Computed values

InAl3O6 (R3) by DFT-r2SCAN => cell volume per atom 9.4 Å^3/atom
willemite-II trisilicon tetranitride, (001) biaxial strain, ε = +3% by DFT-PBE => cell volume per atom 10.0 Å^3/atom; vs experiment: unstrained Si3N4 (P63/m): volume 10.39 Å³/atom (200 K, diffraction)
magnesium monosulfide (P3m1) by DFT-PBE => cell volume per atom 23.1 Å^3/atom; vs experiment: MgS (Fm-3m): volume 17.61 Å³/atom (diffraction)
Ga4Al2P3Bi3 (P-4m2) by SevenNet-0 (machine-learned potential) (remark: doubtful: it relaxed to a cell whose proportions differ from the given one's by over 8%) => cell volume per atom 26.5 Å^3/atom